RbVCl$_{3}$ in P6$_{3}$/mmc, no. 194 / PBEsol / maximum local spin moment 2.491 μB [experiment: ordered moment 2.31 μB (for V, extrapolated to 0 K, by neutron scattering)]
GdScFe$_{4}$ in F-43m, no. 216 / PBEsol (remark: not the ground state) / density of states N(E) averaged over approximately E$_{F}$ ± 0.4 eV 1.042 states/eV per atom / spin polarisation near the Fermi level -19.42 % / maximum local spin moment 6.649 μB
Al3InN4 in P-43m / PBEsol / volume 11.6 A^3/atom
MnTe$_{2}$ in Pa-3, no. 205 / PBE / density of states N(E) averaged over approximately E$_{F}$ ± 0.4 eV 0.720 states/eV per atom / spin polarisation near the Fermi level -21.05 % / maximum local spin moment 3.431 μB [experiment: ordered moment 5 μB (pyrite, for Mn)]